DFT results

* HgTe [F-43m]: r²SCAN+rVV10 cell volume per atom 35 Å3/atom; vs lab value: volume 33.50 Å³/atom (diffraction)